DFT results

21R-silicon carbide
functional: DFT (PBEsol)
theoretical lowest direct bandgap: 2.848 eV
experiment: SiC (3C, F-43m): smallest direct gap 6.0 eV (298 K)

Y$_{4}$Sb$_{2}$S$_{3}$ (P$\bar{4}$3m)
functional: r2SCANh
theoretical lowest direct bandgap: 0.589 eV

cubic caesium cadmium bromide
functional: BLYP
theoretical lowest direct bandgap: 0.744 eV
experiment: CsCdBr3 (P63/mmc): optical gap 4.1 eV (experimental value quoted from earlier work)

Zn$_{2}$NBr, nanosheet
functional: HSE06@PBE
theoretical lowest direct bandgap: 1.794 eV

wurtzite boron nitride, -2.4% uniaxial strain along [11-20]
functional: PBE0
theoretical lowest direct bandgap: 10.52 eV
experiment: BN (hexagonal layered, P63/mmc): smallest direct gap 6.36 eV (film, 300 K, photocurrent excitation spectroscopy)

MgCdS$_{2}$ (P3m1), -0.5% uniaxial strain along [1-100]
functional: HSE06@PBE
theoretical lowest direct bandgap: 2.821 eV

rhombohedral germanium monoselenide (R3m)
functional: HSE06+SOC
theoretical lowest direct bandgap: 0.715 eV
experiment: GeSe (orthorhombic layered, Pnma): smallest direct gap 1.21 eV (300 K, photoreflectance)

PbZnSSe (Pmm2)
functional: DFT (PBE)
remark: doubtful: the gap is so narrow that the bands may be crossed or inverted
theoretical lowest direct bandgap: 0.548 eV

Sn3ZnO4, sheet
functional: HSE06@PBE
theoretical lowest direct bandgap: 3.521 eV

SnCSi$_{2}$O$_{8}$ (C2), at 2 GPa
functional: DFT-LDA
theoretical lowest direct bandgap: 2.795 eV

Sc$_{2}$CS (P3m1)
functional: GW (G0W0@PBE)
theoretical lowest direct bandgap: 2.113 eV

Cu$_{3}$TeS$_{3}$Cl (R3m), -2.4% biaxial strain in the (10-10) plane, other dimensions held
functional: LAK
theoretical lowest direct bandgap: 0.998 eV

GeSi2 (P3m1)
functional: HSE06@PBE
theoretical lowest direct bandgap: 1.901 eV

Al$_{2}$PAs (R3m), at 2 GPa
functional: PW91
theoretical lowest direct bandgap: 2.221 eV

GeSi3O8 (P-4m2), at 9 GPa
functional: WC
theoretical lowest direct bandgap: 5.261 eV

cubic BaZrO3 (Pm-3m), +2% biaxial strain in the (110) plane, other dimensions held
functional: PBE0
theoretical lowest direct bandgap: 5.499 eV
experiment: unstrained BaZrO3 (cubic perovskite, Pm-3m): smallest direct gap 4.86 eV (UV-visible transmittance)

HfZrO$_{4}$ (HZO) (Pc)
functional: r2SCAN meta-GGA
theoretical lowest direct bandgap: 4.397 eV

Sn$_{5}$ZnSe$_{6}$ (R3)
functional: HSE06@PBE
theoretical lowest direct bandgap: 1.266 eV

TiGeO4 (Pnc2)
functional: HSE06 hybrid DFT
theoretical lowest direct bandgap: 4.332 eV

ScGa$_{3}$Al$_{2}$N$_{6}$ (P3m1)
functional: HSE03
theoretical lowest direct bandgap: 3.485 eV

GaAl$_{5}$Sb$_{6}$ (Cm)
functional: GLLB-SC
theoretical lowest direct bandgap: 1.488 eV

Al$_{2}$InN$_{3}$ (P$\bar{3}$m1), +2% biaxial strain in the (0001) plane
functional: GW (G0W0@PBE)
theoretical lowest direct bandgap: 3.216 eV

Zn2SeTe (P3m1), -0.5% biaxial strain in the (11-20) plane
functional: DFT (PBE)
theoretical lowest direct bandgap: 0.582 eV
experiment: unstrained ZnSe0.5Te0.5 (alloy, F-43m): band gap 2.3 eV

AlB$_{5}$N$_{6}$ (Amm2), at 4.5 GPa
functional: HSE06@PBE
theoretical lowest direct bandgap: 4.034 eV

Rh2O3 (R-3c)
functional: DFT (PBEsol)
theoretical lowest direct bandgap: 0.779 eV
experiment: Rh2O3 (III, Pbca): band gap 1.2 eV

alpha-cesium antimony chloride (P321), at 2 GPa
functional: LAK
theoretical lowest direct bandgap: 2.484 eV
experiment: Cs3Sb2Cl9 (orthorhombic beta phase, Pnma) at ambient pressure: optical gap 2.86 eV (UV-vis absorption)

wurtzite gallium antimonide (P6$_{3}$mc)
functional: AM05
remark: doubtful: the gap is so narrow that the bands may be crossed or inverted
theoretical lowest direct bandgap: 0.026 eV
experiment: GaSb (P63mc): band gap 0.84 eV (nanostructure, monochromated valence EELS onset)

GeHfO$_{4}$ (Cmmm), -2.4% uniaxial strain along [001]
functional: DFT (PBE)
theoretical lowest direct bandgap: 1.543 eV

LiIO3 (P63), +2% uniaxial strain along [0001]
functional: HSE06 hybrid DFT
theoretical lowest direct bandgap: 4.980 eV

TiO$_{2}$ (titania) (Fm$\bar{3}$m), on the lattice of ZrO2
functional: r2SCAN meta-GGA
theoretical lowest direct bandgap: 1.736 eV
experiment: unstrained TiO2 (anatase, I41/amd): smallest direct gap 3.98 eV (experiment quoted from earlier work)

B3N2P (Cm), -2.4% uniaxial strain along [010]
functional: DFT (PBEsol)
theoretical lowest direct bandgap: 1.082 eV

GaSe (gallium(II) selenide), nanosheet
functional: DFT-LDA
theoretical lowest direct bandgap: 2.117 eV